Within DFT (LDA), Cu3Au-type Mn₃Ge is found to have a density of states within about 0.2 eV of the Fermi level of 1.118 states/eV per atom, a mean Fermi velocity of 1.965 10⁵ m/s, a spin polarisation near the Fermi level of 66.03 % and a largest spin moment on one atom of 1.575 μB. In the lab, Mn3Ge (Pm-3m) shows an ordered moment of 0.87 μB (powder, for Mn, saturation magnetisation per Mn).
Within hybrid DFT (HSE06), rhombohedral Zn₃In₂Te₂ [R3̄m] (at the lattice parameters of Ni₃In₂Te₂) (remark: doubtful) is found to have a density of states within about 0.2 eV of the Fermi level of 0.258 states/eV per atom.
Within rev-vdW-DF2, orthorhombic MgCuO₂ [Cmme] (-1.5% strain applied along the [010] axis) is found to have a density of states within about 0.2 eV of the Fermi level of 0.249 states/eV per atom.
Within DFT-PBEsol, tetragonal RuRh₂Pt [I4̄m2] is found to have a density of states within about 0.2 eV of the Fermi level of 1.180 states/eV per atom and a mean Fermi velocity of 4.482 10⁵ m/s.